DFT results

compound  space group  case  method  remark  result  experiment
ordered Ga0.5Al0.5N  P3m1, trigonal  -1% biaxial strain in the (0001) plane  PBE+D3(BJ)  -  directional harmonic mean hole mass ⟨1/mh*⟩⁻¹ 0.612 m_e  -
Ge2SbScTe5  P3m1, trigonal  -  GGA-PBEsol  -  directional harmonic mean hole mass ⟨1/mh*⟩⁻¹ 0.108 m_e  -
NiPS3  C2/m  +1% biaxial strain in the (001) plane, other dimensions held  r2SCAN+rVV10  -  directional harmonic mean hole mass ⟨1/mh*⟩⁻¹ 1.036 m_e; maximum local spin moment 1.369 μB; strain energy 1.989 meV per atom; ⟨σ∥⟩ (tension positive) 1.871 GPa  unstrained NiPS3 (monoclinic layered honeycomb, C2/m): ordered moment = 1.05 μB (for Ni, quoted from earlier experiment)
ferroelectric LiO3Ta  -  +0.75% uniaxial strain along [11-20]  r²SCAN  doubtful  directional harmonic mean hole mass ⟨1/mh*⟩⁻¹ 2.160 m_e  -
ordered Ga0.5Al0.5As0.5Sb0.5  R3m, rhombohedral  +3% biaxial strain in the (0001) plane, other dimensions held  GGA-PBEsol  doubtful: the gap is so narrow that the bands may be inverted  directional harmonic mean hole mass ⟨1/mh*⟩⁻¹ 0.071 m_e  -
Na3OCl  Pm-3m  -2% biaxial strain in the (111) plane  GGA-PBEsol  -  directional harmonic mean hole mass ⟨1/mh*⟩⁻¹ 1.588 m_e; strain energy 3.350 meV per atom; ⟨σ∥⟩ (tension positive) -1.434 GPa  -
Hf2KO6Sc  P4/mmm, tetragonal  -  GGA-PBEsol  doubtful  directional harmonic mean hole mass ⟨1/mh*⟩⁻¹ 1.179 m_e  -
CuGeInS4  I-4, tetragonal  +2.4% biaxial strain in the (001) plane  LDA  -  directional harmonic mean hole mass ⟨1/mh*⟩⁻¹ 0.420 m_e; strain energy 3.243 meV per atom; ⟨σ∥⟩ (tension positive) 1.019 GPa  -
K2TaNbO6  R3m  +4.5% biaxial strain in the (0001) plane, other dimensions held  PW91  -  directional harmonic mean hole mass ⟨1/mh*⟩⁻¹ 1.757 m_e; strain energy 43.35 meV per atom; ⟨σ∥⟩ (tension positive) 10.03 GPa  -
ordered AlP0.8As0.2  R3m, rhombohedral  -  BLYP  -  directional harmonic mean hole mass ⟨1/mh*⟩⁻¹ 0.383 m_e  -
ordered Ge0.5Si0.5O2  C2, monoclinic  at 6 GPa  GGA-PBE  doubtful  directional harmonic mean hole mass ⟨1/mh*⟩⁻¹ 3.422 m_e  -
GeN4SiSn  Pm, monoclinic  -  GGA-PBE  doubtful  directional harmonic mean hole mass ⟨1/mh*⟩⁻¹ 1.649 m_e  -
Cu2InO4Sc  C2/m, monoclinic  -3% biaxial strain in the (010) plane  GGA-PBEsol  doubtful  directional harmonic mean hole mass ⟨1/mh*⟩⁻¹ 2.200 m_e  -
CSiO4  P-3m1  -  r²SCAN  doubtful  directional harmonic mean hole mass ⟨1/mh*⟩⁻¹ 1.280 m_e  -
AlB5N6  P-62m  +3% uniaxial strain along [1-100], other dimensions held  r2SCAN+D3(BJ)  -  directional harmonic mean hole mass ⟨1/mh*⟩⁻¹ 1.119 m_e; strain energy 19.36 meV per atom; uniaxial stress (+ tensile, − compressive) 21.62 GPa  -
Mg2O6SiTi  R3, rhombohedral  -  r2SCAN+rVV10  -  directional harmonic mean hole mass ⟨1/mh*⟩⁻¹ 1.607 m_e  -